Computed values

## rhombohedral BiFeO3, [1-100], [11-20] shear strain component = +1.8%
PBEsol results
hole mass (harmonic mean over directions): 2.962 m_e
largest spin moment on one atom: 3.519 μB
energy relative to the unstrained cell: 0.536 meV/atom
shear stress: 0.790 GPa
lab value: unstrained BiFeO3 (R3c): ordered moment = 3.8 μB (for Fe, approximate)

## CuTaVO6 (P-1), P-1 order with 67% unlike pairs
r2SCAN results
remark: not the ground state
volume: 12 Å³ per atom

## C11H8BrN3O (P-1), at 3 gigapascals
r2SCAN+D3(BJ) results
hole mass (harmonic mean over directions): 1.784 m_e

## ZrPtAu7 intermetallic (Imm2)
PBEsol results
remark: without LO-TO splitting
highest zone-center phonon frequency: 182 cm⁻¹

## epsilon-Bi2O3 (Pccn), under biaxial strain of -1.2% in the (001) plane
PBEsol results
volume: 17 Å³ per atom
lab value: unstrained Bi2O3 (Pccn): volume = 17.62 Å³/atom (293 K, diffraction)

## Ag8Pd intermetallic (P-3m1)
vdW-DF-cx results
remark: doubtful: it includes the strain energy of another functional's geometry
formation energy: 0.0 eV per atom

## barium lanthanum manganese sulfide (BaLaMn2S5) (P4/mmm), under biaxial strain of -1.5% in the (001) plane
HSE06 results
net magnetic moment: 1.0 μB per atom

## GeSiC (Ima2)
PBEsol results
volume: 14 Å³ per atom